Computed values

compound, symmetry, system, theory, remark, result, measured
Cs₂Rb₂PdTe₂Cl₂, Cmmm, -, rev-vdW-DF2, -, ΔHf -1.39 eV/atom, -
KGe₃P₃, Pbam, -, r2SCAN+rVV10, -, average surface energy of the equilibrium crystal shape 0.57 J m-2; fractional area of the dominant set of symmetry-equivalent faces on the Wulff polyhedron 37 %; degree of flatness of the equilibrium particle shape 1.44; crystal elongation from the Wulff construction 1.19; degree of sphericity of the equilibrium crystal habit 0.88; formation energy ΔEf for a 5 nm crystallite -0.126 eV/atom, -
Mg₃Cu₂(101) surface, P4₂/mnm, -, DFT (r2SCAN), -, E_vac − EF 3.80 eV, -
Cs2MgCl4, I4/mmm, -, r2SCAN+rVV10, -, shear modulus G 9 GPa; Young's modulus 23 GPa, -
CoGa₂Al₆(101̄2) surface, P6̄2m, no spin, DFT (r2SCAN), -, γ_surf 1.01 J m-2, -
TiCo₆Al, Fm3̄m, -, DFT (r2SCAN), -, mean E_vac for a set of vacancies 1.50 eV, -
Sn₃O₄F₄, C2/c, -, an optimally tuned hybrid (PBE-based), -, tuned fraction of short-range exact exchange 25.3 %; mean-square spread of the Wannier orbital chosen for optimal tuning 0.89 Å², -
BaSnAs2, I-42d, (310) surface, r2SCAN+rVV10, -, γ_surf 0.67 J m-2, -
Y₄As₂S₃, P2/m, -, r2SCAN+D4, -, theoretical direct band gap 0.51 eV, -
Ag₂ZnSiO₄, Pc, -, DFT (r2SCAN), -, density ρ 5.96 g/cm³; formation energy with respect to competing phases 15 meV/atom; atomization energy per atom 4.49 eV/atom, -
SrSn2Bi, R-3m, -, r2SCAN+rVV10, -, density ρ 7.33 g/cm³; formation energy with respect to competing phases 50 meV/atom; atomization energy per atom 3.29 eV/atom; density of states at the Fermi level 0.42 per eV per atom, -
InAlCl₄, P2₁/c, -, hybrid DFT (HSE06), -, theoretical electronic band gap 5.02 eV, -
KBa₂ReO₆, P2₁/c, -, hybrid DFT (HSE06), -, theoretical direct band gap 3.60 eV, -
Mg₂Hf, P3̄m1, -, DFT (r2SCAN), -, ΔHf 0.10 eV/atom, -
ZnGa₂S₄, Fd3̄m, -, DFT (r2SCAN), -, total magnetic moment per atom 0.00 μB/atom, -
Cs2AuTi9N12, P-1, -, DFT (r2SCAN), -, density ρ 4.52 g/cm³; atomization energy per atom 5.84 eV/atom; density of states at the Fermi level 0.25 per eV per atom, -
SrCa₂Ni₃Ir₃, C2/m, -, DFT (r2SCAN), -, bulk modulus B 132 GPa, -
MgF₂, P3̄1m, -, HSEsol, -, theoretical electronic band gap 9.43 eV, MgF2 (P42/mnm): band gap 12.4 eV (reflectance)
Rb₁₂BaY₁₃SbS₂₅, R3, -, DFT (r2SCAN), -, ΔHf -2.12 eV/atom, -
BSe, R-3m, start: r²SCAN, GW (G0W0 from r2SCAN), -, theoretical electronic band gap 3.04 eV, -
CuPt₃O₄, Cmmm, -, DFT (r2SCAN), -, bulk modulus B 193 GPa, -
GdZn3N16H32SeCl7, Pm, -, r2SCAN+rVV10, the magnetic order is undecided, total magnetic moment per atom 0.12 μB/atom, -
MnCoGe, Ima2, -, DFT (r2SCAN), -, total magnetic moment per atom 1.45 μB/atom, "MnCoGe (Pnma): saturation moment per atom 1.387 μB (polycrystal, 5 K, SQUID magnetometry)"
Li₂SrSiO₄, I4̄2m, -, "an estimate of Ce³⁺'s light (r2SCAN+U ΔSCF and a learned potential's force constants, scaled to measurement)", -, estimated photon energy of 5d → 4f emission from trivalent cerium 3.34 eV, -